{"formula": "PbF2", "sg": "Fm-3m", "case": "Na substituting for Pb, 1 in 8", "xc": "hybrid DFT (HSE06)", "remark": "doubtful", "net spin magnetization integrated over the cell [Bohr magnetons]": 0.238, "largest on-site spin moment [Bohr magnetons]": 0.014}
{"formula": "NiCu₄", "case": "(001) surface slab, thickness ≈ 11 Å, indexed as {311} in the underlying cubic cell", "xc": "DFT (PBE)", "WF [eV]": 4.5}
{"formula": "Bi3SbSe3Te3", "case": "Sn substituting for Bi (site 1 of 3) in a sheet, 1 in 6", "xc": "DFT (PBEsol)", "remark": "doubtful", "WF [eV]": 5.4}
{"formula": "PbCdSeTe", "sg": "R3m", "case": "(11-20) surface, 4.3 Å film", "xc": "DFT (PBE)", "ionisation energy [eV]": 5.0}
{"formula": "Ga₂AlP₂As(112̄0) surface", "sg": "P3m1, No. 156", "case": "d_slab = 7.8 Å", "xc": "PBE+D3", "remark": "doubtful: it includes the strain energy of another functional's geometry", "surface energy per unit area [J m-2]": 0.9}
{"formula": "MgHgSeTe(112̄0) surface", "sg": "R3m, No. 160", "case": "d_slab = 11.1 Å", "xc": "DFT (PBE)", "ionisation energy [eV]": 5.4}
{"formula": "matlockite PbFCl", "xc": "DFT (r2SCAN)", "calculated width of the largest electronic gap close to EF [eV]": 3.923, "calculated electronic gap between occupied and empty levels [eV]": 3.923, "expt.": "band gap 5.2 eV (single crystal, reflection spectroscopy)"}
{"formula": "CaCd₂Sb₂(101̄1) surface", "sg": "P3̄m1, No. 164", "case": "d_slab = 14.2 Å", "xc": "GLLB-SC", "calculated energy gap [eV]": 0.9}
{"formula": "alpha-Zr", "sg": "P63/mmc", "case": "(11-20) surface, 8.0 Å film", "xc": "DFT (PBEsol)", "mean density of states in a window of roughly ±0.4 eV centred on EF [states/eV per atom]": 1.394}
{"formula": "α-quartz SiO2", "sg": "P3221", "xc": "DFT (r2SCAN)", "formation energy per atom [eV per atom]": -3.1, "expt.": "formation enthalpy -217 kcal/mol (α-quartz)"}
{"formula": "Cd₅SSe₂Te₂", "sg": "R3m, No. 160", "xc": "DFT (PBEsol)", "calculated energy gap [eV]": 0.0}
{"formula": "Na₃Cu₅O₄", "sg": "Cm, No. 8", "case": "neutral point defect Cu_Na (10-fold site), 24-atom host supercell", "xc": "PBE0", "calculated width of the largest electronic gap close to EF [eV]": 2.794, "calculated electronic gap between occupied and empty levels [eV]": 2.794}
{"formula": "Ta₆CN₂", "sg": "P3̄1m, No. 162", "case": "point defect S_N, 1 out of 6", "xc": "DFT (PBE)", "substitution energy [eV]": 2.8}
{"formula": "CoSi2", "sg": "P4/mmm", "xc": "DFT (PBEsol)", "volume per atom [Å³/atom]": 12, "expt.": "CoSi2 (Fm-3m): volume 12.87 Å³/atom (diffraction)"}
{"formula": "MoCo", "sg": "P4/mmm, No. 123", "xc": "AM05", "remark": "doubtful", "mean density of states in a window of roughly ±0.2 eV centred on EF [states/eV per atom]": 0.636}
{"formula": "cubic TiS2", "sg": "Fd-3m", "case": "(001) surface, 9.8 Å film", "xc": "DFT (PBE)", "ionisation energy [eV]": 5.9}
{"formula": "Ag3In", "sg": "Cmmm", "case": "under +0.5% of biaxial strain in the (110) plane", "xc": "DFT (r2SCAN)", "mean density of states in a window of roughly ±0.4 eV centred on EF [states/eV per atom]": 0.280}
{"formula": "ordered AlSe₀.₅S₀.₅", "sg": "R3m, No. 160", "case": "two-dimensional (2D) nanosheet, 2-layer", "xc": "HSE06@PBE", "calculated minimum direct band gap [eV]": 3.298}
{"formula": "ScAlN2", "sg": "P3m1", "case": "Si substituting for Al, 11.1% Si", "xc": "DFT (PBE)", "lattice constant a [angstrom]": 3.313, "c-axis length [angstrom]": 5.283, "average distance from the impurity site to the 4 nearest atoms [angstrom]": 1.825, "relative variation of the volume per atom [%]": -0.230}
{"formula": "HfTiMo2Si4", "sg": "Pmm2", "xc": "PET-OMAD-S (machine-learned potential)", "bulk elastic modulus [GPa]": 152}
{"formula": "Hf₂CN(101̄0) surface", "sg": "P3̄m1, No. 164", "case": "d_slab = 5.5 Å", "xc": "DFT (PBE)", "remark": "doubtful: it includes the strain energy of another functional's geometry", "surface energy per unit area [J m-2]": 2.5}
{"formula": "BAlN₂(112̄0) surface", "sg": "P3m1, No. 156", "case": "d_slab = 8.6 Å", "xc": "MS2", "EA [eV]": 2.3}
{"formula": "In₃PAsSb(112̄0) surface", "sg": "P3m1, No. 156", "case": "d_slab = 8.7 Å", "xc": "DFT (PBE)", "EA [eV]": 3.9}
{"formula": "CrAsSe₄", "sg": "P2/m, No. 10", "case": "two-dimensional (2D) nanosheet, 1L", "xc": "DFT-LDA", "magnetic moment [μ_B/atom]": 0.3}
{"formula": "ZnO", "case": "(10-10) film, about 8 Å thick", "xc": "PBE+D4", "calculated minimum direct band gap [eV]": 1.001}
{"formula": "LiAsSe₂", "sg": "C2/m, No. 12", "case": "point defect Sn_As, 1 out of 8", "xc": "DFT (PBEsol)", "lattice constant a [angstrom]": 7.702, "unit cell dimension b [angstrom]": 7.648, "c-axis length [angstrom]": 5.638, "average distance from the impurity site to the 3 nearest atoms [angstrom]": 2.705, "relative variation of the volume per atom [%]": 1.346}
{"formula": "Mg₂Cu₃Ag", "sg": "R3̄m, No. 166", "case": "neutral point defect Cu_Ag, 24-atom host supercell", "xc": "DFT-LDA", "mean density of states in a window of roughly ±0.4 eV centred on EF [states/eV per atom]": 0.373}
{"formula": "Ni₂InSb", "sg": "Pmn2₁, No. 31", "xc": "SevenNet-0 (machine-learned potential)", "Voigt–Reuss–Hill shear modulus [GPa]": 17.46, "Hill-averaged Young's modulus [GPa]": 49.67}
{"formula": "CdI2-type SnSe₂", "case": "two-dimensional (2D) nanosheet, 2-layer", "xc": "PET-MAD-S 1.6+D3(BJ) (machine-learned potential)", "cleavage energy Ecl [J m-2]": 0.3}
{"formula": "KNaLi₆Pb₂O₈", "sg": "P1, No. 1", "xc": "DFT (PBEsol)", "remark": "doubtful: the cell and its end members may not have kept one structure", "E_mix (ref. KLi₃PbO₄ and NaLi₃PbO₄, both P1̄) [meV atom⁻¹]": 8.146}
{"formula": "In₆P₅As(010) surface", "sg": "Cm, No. 8", "case": "d_slab = 12.5 Å", "xc": "DFT (PBEsol)", "EA [eV]": 4.2}
{"formula": "ordered Sc₀.₆In₀.₄N", "sg": "C2/m, No. 12", "xc": "DFT (PBE)", "formation energy per atom [eV per atom]": -1.0}